{"compound": "Mg4Hf7N12", "space_group": "C2", "method": "hybrid DFT (HSE06)", "calculated energy gap [eV]": 1.37}
{"compound": "scandium hafnium nitride (Sc₂HfN₃)", "space_group": "P4/nmm", "system": "(111) surface", "method": "DFT (r2SCAN)", "E_vac − E_F [eV]": 2.29}
{"compound": "chalcopyrite MgGeSb₂", "system": "(001) surface", "method": "r2SCAN+rVV10", "remark": "may be polar", "surface energy γ [J/m^2]": 0.68}
{"compound": "ordered K₀.₅Na₀.₅NbTe₂", "space_group": "Pnnm", "method": "r2SCAN+rVV10", "bulk modulus K [GPa]": 51}
{"compound": "germanium dioxide", "space_group": "P2/m", "method": "DFT (r2SCAN)", "enthalpy of formation [eV per atom]": -1.78, "expt.": "GeO2 (amorphous): formation enthalpy = -128.3 kcal/mol (298 K, glass)"}
{"compound": "GdCo₂AsN", "space_group": "Cmcm", "method": "DFT (r2SCAN)", "mass per unit volume [g/cm³]": 8.93, "formation energy ΔE_cp relative to the most competing phases [meV per atom]": 34, "E_coh per atom [eV per atom]": 4.99, "Fermi-level density of states [per eV per atom]": 0.53}
{"compound": "In₂GeS₄", "space_group": "Imma", "method": "r2SCAN+rVV10", "calculated energy gap [eV]": 0.00}
{"compound": "intermetallic FeCo₄Al", "space_group": "C2/m", "method": "DFT (r2SCAN)", "maximum atomic magnetic moment μ_max [Bohr magnetons]": 2.99, "magnetization [T]": 1.65, "absolute DOS spin polarization at E_F [%]": 60, "energy by which FM order is favored over the best competing order [meV per magnetic atom]": 58}
{"compound": "tantalum niobium telluride (Ta₂NbTe₂)", "space_group": "I4/mmm", "method": "r2SCAN+rVV10", "rigidity modulus [GPa]": 33, "Young's modulus (Y) [GPa]": 85}
{"compound": "lithium magnesium gallium telluride (LiMg₂GaTe₄)", "space_group": "I4̄2m", "method": "hybrid DFT (HSE06)", "calculated minimum vertical gap between the valence and conduction bands [eV]": 2.88, "calculated E_gap with SO coupling [eV]": 2.41}
{"compound": "LiUO2(AsO4)·4H2O", "space_group": "P4/n", "method": "r2SCAN+D4", "rigidity modulus [GPa]": 14, "Young's modulus (Y) [GPa]": 36}
{"compound": "barium yttrium scandium oxide (BaYScO₄)", "space_group": "Pnma", "method": "DFT (r2SCAN)", "enthalpy of formation [eV per atom]": -3.56}
{"compound": "Cs₂Cu₂MgI₃Br₃", "space_group": "P2₁/m", "method": "r2SCAN+rVV10", "mass per unit volume [g/cm³]": 4.70, "formation energy ΔE_cp relative to the most competing phases [meV per atom]": 14, "E_coh per atom [eV per atom]": 3.11}
{"compound": "zirconium tungsten silicide (ZrWSi)", "space_group": "P4/nmm", "method": "DFT (r2SCAN)", "enthalpy of formation [eV per atom]": -0.58}
{"compound": "cobalt iron vanadium nitride (CoFeV₆N₈)", "space_group": "P3m1", "system": "neutral v_{N}", "method": "DFT (r2SCAN)", "change in net spin moment caused by a single vacancy [Bohr magnetons]": 2.13}
{"compound": "sodium tantalum nitride (Na₈Ta₉N₁₈)", "space_group": "P3̄1m", "method": "DFT (r2SCAN)", "enthalpy of formation [eV per atom]": -1.06}
{"compound": "intermetallic Co₈NiCu₆", "space_group": "P3m1", "method": "DFT (r2SCAN)", "remark": "the magnetic order is undecided", "total magnetic moment per atom [μB/atom]": 1.02}
{"compound": "Ca₂BiSbO₆", "space_group": "R3", "method": "DFT (r2SCAN)", "mass per unit volume [g/cm³]": 5.99, "formation energy ΔE_cp relative to the most competing phases [meV per atom]": 17, "E_coh per atom [eV per atom]": 4.86}
{"compound": "Co3NiGe4", "space_group": "Pm", "method": "DFT (r2SCAN)", "enthalpy of formation [eV per atom]": -0.14}
{"compound": "Ti₄C₃N", "space_group": "R3̄m", "system": "(011̄8) surface", "method": "DFT (LDA)", "surface energy γ [J/m^2]": 1.90}
{"compound": "delafossite AgAlO2", "space_group": "R-3m", "method": "an optimally tuned hybrid with spin-orbit coupling", "calculated energy gap [eV]": 3.50, "expt.": "band gap = 3.2 eV (3-layer polytype, powder, diffuse reflectance)"}
{"compound": "ordered HfSb₀.₅As₀.₅", "space_group": "P6̄m2", "method": "DFT (r2SCAN)", "total magnetic moment per atom [μB/atom]": 0.00}
{"compound": "Co2TaGe", "space_group": "I4/mmm", "method": "DFT (r2SCAN)", "enthalpy of formation [eV per atom]": -0.18}
{"compound": "intermetallic Pd₃Pb₃Bi₄", "space_group": "Immm", "system": "NSP calculation", "method": "r2SCAN+rVV10", "mass per unit volume [g/cm³]": 11.16, "E_coh per atom [eV per atom]": 3.45, "Fermi-level density of states [per eV per atom]": 0.457}